In the lab, Ge (Fd-3m) shows a volume of 22.63 Å³/atom (298 K, diffraction). At the vdW-DF-cx level, beta-tin Ge (space group I41/amd) shows an atomic volume of 19 Å³ per atom.
According to GGA-PBE, OsNbLi2O6 (space group R3) ((0001) biaxial strain, ε = -1.6%) has a lattice strain Δd/d0 of the (0001) planes of 1.299 %.
According to revPBE, rock salt CaS (uniaxial [001] strain of +2%, laterally clamped) has a strain energy per atom of 3.002 meV/atom and a uniaxial stress σ (positive in tension) of 1.956 GPa.
At the LDA level, t-ZrO2 (uniaxial [110] strain of +3%, laterally clamped) shows a conduction-band effective mass of 0.73 m_0.
According to optB88-vdW, HfSe2 (space group P63/mmc) (remark: doubtful) has a DOS within ~0.2 eV of EF of 0.105 states/eV per atom.
According to MACE-MPA-0 (machine-learned potential), Al2YScN4 (space group Pm) has a lowest Γ-point phonon frequency excluding acoustic modes (imaginary reported as negative) of 127.7 cm-1.
At the GW (G0W0@PBE) level, CaMgTe2 (space group P3m1) (+3.6% biaxial strain in the (0001) plane, other dimensions held) shows a calculated direct gap Eg,dir of 3.213 eV.
According to GGA-PBEsol, Ta7NbC2N2 (space group Pm) has a DOS within ~0.4 eV of EF of 0.362 states/eV per atom.
According to MACE-MPA-0 (machine-learned potential), SnGeS4 (space group I-4) (+2.4% uniaxial strain along [100]) has an atomic volume of 28 Å³ per atom.
At the rSCAN level, Mo3WS8 (space group Pmm2) ((010) biaxial strain, ε = +3%) shows a hole effective mass (harmonic mean over directions) of 0.633 m_0.
According to PBE+U, Ni4Cr3CaO12 (space group Im-3) has a calculated lowest unoccupied minus highest occupied band energy on the Brillouin-zone sampling grid (can exceed the band gap, 0 if smaller than 0.1 eV) of 0.00 eV.
At the PBE+D3(BJ) level, SnZrS4 (space group P2/m) (2 GPa) shows a lowest Γ-point phonon frequency excluding acoustic modes (imaginary reported as negative) of 46.52 cm-1.
At the rev-vdW-DF2 level, ScGaInSb3 (space group I4mm) (remark: doubtful: it includes the strain energy of another functional's geometry) shows a formation energy of -0.3 eV per atom.
At the GFN1-xTB (tight binding) level, AlGa4As5 (space group Imm2) (uniaxial strain ∥ [100]: -1.5%) shows an atomic volume of 23 Å³ per atom.
According to MEAM (force field), Ni5Fe2Co3 (space group P4/mmm) has a lowest Γ-point phonon frequency excluding acoustic modes (imaginary reported as negative) of 87.69 cm-1.
According to PET-OMat-S (machine-learned potential), FeAgC2O6 (space group R-3) (uniaxial strain ∥ [0001]: -1%) (remark: not the ground state; without LO-TO splitting) has a highest Γ-point phonon frequency of 1354 cm-1.
At the PBE+D3(BJ) level, WSeTe (space group P-6m2) ((0001) biaxial strain, ε∥ = +3%, ε⊥ = 0) (remark: doubtful) shows a hole effective mass (harmonic mean over directions) of 0.829 m_0.
At the GGA-PBEsol level, Ru2CaSrO6 (space group I-42m) (uniaxial strain ∥ [110]: +1.5%) shows a DOS within ~0.2 eV of EF of 0.761 states/eV per atom, a spin polarization near the Fermi level of -24.88 %, a maximum local spin moment of 0.252 μB, a strain energy per atom of 1.121 meV/atom and a uniaxial stress σ (positive in tension) of 0.281 GPa.
According to GFN1-xTB (tight binding), MoW3S3Se5 (space group Cm) ((100) biaxial strain, ε = +0.8%) has an atomic volume of 19 Å³ per atom.
At the PET-OMat-S+D3(BJ) (machine-learned potential) level, AlBNAs (space group P-6m2) shows an elastic stiffness c44 of 4.77 GPa and a VRH Poisson's ratio of 0.274.
At the r²SCAN level, AuSb4 (space group Ccce) shows a density ρ of 8.236 g/cc, a mean nearest-neighbour distance of 2.779 Å, an a of 6.404 Å, a b of 12.91 Å, a lattice parameter c of 6.672 Å and an avg. NN distance at the Sb site (4 neighbors) of 3.016 Å.
At the LDA level, PbCsBr3 (space group Amm2) (uniaxial [010] strain of +2.4%, laterally clamped) shows a conduction-band effective mass of 0.21 m_0.
At the MS2 level, SnTiPb2O6 (space group Pmm2) (with the lattice vectors of Pb2ZrSnO6) shows a calculated direct gap Eg,dir of 2.143 eV.
At the GGA-PBEsol level, MoV3O6 (space group R3) ((0001) biaxial strain, ε∥ = +2.4%, ε⊥ = 0) (remark: doubtful) shows a magnetization M of 0.3 μB per atom.